optB88-vdW predicts that AgCN (P6mm) has a formation energy of 0.41 eV per atom. In the lab, AgCN (R3m) shows a formation enthalpy of 146 kJ/mol (298 K). GGA-PBEsol gives MgCd3Zn3S7 (R3m, no. 160) a volume of 22.0 Å³ per atom. GGA-PBEsol gives CaPbCl4 (P4/mmm, no. 123) a mean electron effective mass of 0.42 electron masses. optB88-vdW gives Sc6AlSn (P4/mmm) a formation energy of -0.36 eV per atom. r²SCAN predicts that TiGe3C4 (P3m1, no. 156) has a formation energy of 0.20 eV per atom. LDA gives WC-type TaC (P-6m2, no. 187) a volume of 11.2 Å³ per atom. As measured, TaC (Fm-3m) has a volume of 11.04 Å³/atom (diffraction). GGA-PBEsol predicts that Zn4SSe2Te (P-4m2, no. 115) has an elastic Debye temperature of 272.4 K. HSE predicts that CaPdH6 (R-3m, no. 166) has a computed smallest direct gap of 3.561 eV. GGA-PBEsol gives GaAlB3N5 (R3m, no. 160) a computed smallest direct gap of 3.296 eV. MACE-MPA-0 (machine-learned potential) predicts that Ag2Pd2SnSb (P4mm, no. 99) has a lowest optical phonon at the zone centre (negative if imaginary) of 46.58 cm⁻¹. rVV10 gives SeO2 (C2/c, no. 15) a lowest optical phonon at the zone centre (negative if imaginary) of 86.87 cm⁻¹. r²SCAN gives CaFeOTe (P21/m, no. 11) a density of 4.867 g/cm³, a mean distance to the nearest neighbour of 2.295 Å, a lattice constant a of 4.080 Å, a lattice constant b of 6.141 Å, a lattice constant c of 6.834 Å and a β of the conventional cell of 107.4 °. GGA-PBEsol gives HfPtSi (Imm2) a transverse speed of sound in a polycrystal of 2.528 km/s and an elastic Debye temperature of 332.5 K. MACE-MPA-0 (machine-learned potential) predicts that CrB-type SrSi (Cmcm, no. 63) has a volume of 27.4 Å³ per atom. Experimentally, SrSi (Cmcm) has a volume of 27.64 Å³/atom (diffraction). r²SCAN gives V3CrMo (Cmcm, no. 63) a volume of 13.2 Å³ per atom. SevenNet-l3i5 (machine-learned potential) gives CoAgTe4 (P2/m, no. 10) (external pressure of 1.5 GPa) (remark: without LO-TO splitting) a highest zone-center phonon frequency of 232 cm⁻¹. HSE predicts that Cs3KAu2Bi2 (Pm) has a formation energy of -0.48 eV per atom. GAM gives BaZn2AlSn (Fmm2, no. 42) a density of states within about 0.4 eV of the Fermi level of 0.347 states/eV per atom. SevenNet-l3i5 (machine-learned potential) predicts that AgNO3 (R-3c, no. 167) has a formation energy of -0.27 eV per atom. Experiment gives AgNO3 (Pbca) a formation enthalpy of -124.39 kJ/mol (298.15 K). mBEEF gives Cd3Ga3Sb3Se2S (Cm, no. 8) a mean electron effective mass of 0.05 electron masses. SevenNet-0 (machine-learned potential) predicts that Sc3Zn2Cd (P4/mmm, no. 123) has an elastic constant C44 of 19.55 GPa, a Poisson's ratio (Hill average) of 0.405, a longitudinal speed of sound in a polycrystal of 4.092 km/s, a transverse speed of sound in a polycrystal of 1.635 km/s and an elastic Debye temperature of 203.1 K. SevenNet-0 (machine-learned potential) gives TaCo2Al (Fm-3m) (-2.25% biaxial strain in the (001) plane) a lowest optical phonon at the zone centre (negative if imaginary) of 64.45 cm⁻¹. GGA-PBEsol predicts that LiAgAl2Se3Te (P1, no. 1) (remark: doubtful) has a hole mass (harmonic mean over directions) of 0.458 m_e. SevenNet-0 (machine-learned potential) predicts that Cd3N2 (R-3c) has a bulk modulus of 104 GPa.